Computed values

Cd4Zn3S6Se (space group R3m, #160), at p = 1 GPa by GGA-PBEsol (remark: without LO-TO splitting) → maximum zone-center phonon frequency (no LO-TO splitting) 338 cm^-1
CsKSbH (space group P3m1) by BEEF-vdW (remark: without LO-TO splitting) → maximum zone-center phonon frequency (no LO-TO splitting) 1644 cm^-1
BiNO2F6 (space group Cmmm) by r2SCAN+D3(BJ) (remark: without LO-TO splitting) → maximum zone-center phonon frequency (no LO-TO splitting) 2453 cm^-1
LuTeCl (space group P4/nmm, #129) by SevenNet-l3i5 (machine-learned potential) (remark: without LO-TO splitting) → maximum zone-center phonon frequency (no LO-TO splitting) 250 cm^-1
Ba2Mn2FeCoP4 (space group C222, #21) by GGA-PBEsol (remark: without LO-TO splitting) → maximum zone-center phonon frequency (no LO-TO splitting) 435 cm^-1
ZrNb2ReS8 (space group P3m1, #156), +1.6% biaxial (0001) strain at constant perpendicular cell length by rVV10 (remark: without LO-TO splitting) → maximum zone-center phonon frequency (no LO-TO splitting) 381 cm^-1
Ni3GaSi2 (space group P6/mmm) by GGA-PBEsol (remark: without LO-TO splitting) → maximum zone-center phonon frequency (no LO-TO splitting) 416 cm^-1
Pb2MgSnTe4 (space group R3m, #160), +2% isotropic strain within the (11-20) plane by r²SCAN (remark: without LO-TO splitting) → maximum zone-center phonon frequency (no LO-TO splitting) 201 cm^-1
Ca2BiBr (space group R-3m, #166), uniaxial ε_[0001] = +2%, ε⊥ = 0 by PET-OMat-S (machine-learned potential) (remark: without LO-TO splitting) → maximum zone-center phonon frequency (no LO-TO splitting) 175 cm^-1
LaScCu2 (space group P4/mmm, #123) by HSE (remark: without LO-TO splitting) → maximum zone-center phonon frequency (no LO-TO splitting) 188 cm^-1
cubic CaSnO3 by DFT-LDA (remark: without LO-TO splitting) → maximum zone-center phonon frequency (no LO-TO splitting) 776 cm^-1
In5P2As3 (space group R3m) by GGA-PBEsol (remark: without LO-TO splitting) → maximum zone-center phonon frequency (no LO-TO splitting) 317 cm^-1
PdTl2Br6 (space group Fm-3m, #225) by B1WC (remark: without LO-TO splitting) → maximum zone-center phonon frequency (no LO-TO splitting) 275 cm^-1
Sc4TiVNi6 (space group C2/m, #12), constrained to the Sc4TiVPd6 lattice by r²SCAN (remark: without LO-TO splitting) → maximum zone-center phonon frequency (no LO-TO splitting) 259 cm^-1
InGaB2P3Sb (space group Cm, #8), constrained to the InGaB2As3Sb lattice by MACE-MPA-0 (machine-learned potential) (remark: without LO-TO splitting) → maximum zone-center phonon frequency (no LO-TO splitting) 449 cm^-1
Zr3S2Te4 (space group P3m1) by r2SCAN+rVV10 (remark: without LO-TO splitting) → maximum zone-center phonon frequency (no LO-TO splitting) 289 cm^-1
Ga5P2Sb3 (space group I-4m2) by r²SCAN (remark: without LO-TO splitting) → maximum zone-center phonon frequency (no LO-TO splitting) 338 cm^-1
monoclinic YNbO4 by GGA-PBEsol (remark: without LO-TO splitting) → maximum zone-center phonon frequency (no LO-TO splitting) 799 cm^-1 [measured: highest zone-centre phonon = 832 cm⁻¹ (M fergusonite (monoclinic), Raman-active modes only, Raman spectroscopy)]
CoCu8 (space group I4/mmm, #139), constrained to the CoNi8 lattice by r²SCAN (remark: without LO-TO splitting) → maximum zone-center phonon frequency (no LO-TO splitting) 285 cm^-1
CdLuNO (space group Pmma) by r²SCAN (remark: without LO-TO splitting) → maximum zone-center phonon frequency (no LO-TO splitting) 534 cm^-1
BaZnO2 (space group Cmcm, #63), -1% isotropic strain within the (010) plane by r²SCAN (remark: without LO-TO splitting) → maximum zone-center phonon frequency (no LO-TO splitting) 654 cm^-1
Mg3ZnO4 (space group Pmmm) by GGA-PBEsol (remark: without LO-TO splitting) → maximum zone-center phonon frequency (no LO-TO splitting) 565 cm^-1
NbMo2Si6 (space group C222, #21), -1% isotropic strain within the (001) plane by r²SCAN (remark: without LO-TO splitting) → maximum zone-center phonon frequency (no LO-TO splitting) 425 cm^-1
ZrS2 (space group R-3m, #166) by optB88-vdW (remark: without LO-TO splitting) → maximum zone-center phonon frequency (no LO-TO splitting) 315 cm^-1 [measured: ZrS2 (1T trigonal, P-3m1): highest zone-centre phonon = 334 cm⁻¹ (300 K, micro-Raman spectroscopy)]